Simulation summary

BEEF-vdW gives Ba3Bi2TeO9 (P-3c1, no. 165) a formation energy of -1.97 eV/atom. r²SCANh gives rock salt sodium chloride a volume of 22.0 Å³/atom. In experiments on NaCl (Fm-3m), the volume is 21.99 Å³/atom (293 K, diffraction). r²SCAN+rVV10 predicts that Nb2CAs MAX phase has a volume of 14.3 Å³/atom. r²SCAN0 predicts that rock salt ytterbium monoselenide (Fm-3m, no. 225) has an isotropic shear modulus of 39.4 GPa, an isotropic Young's modulus of 94.8 GPa, an isotropic Poisson's ratio of 0.203, an elastic constant C11 of 129 GPa, an elastic constant C12 of 15.0 GPa and an elastic constant C13 of 15.0 GPa.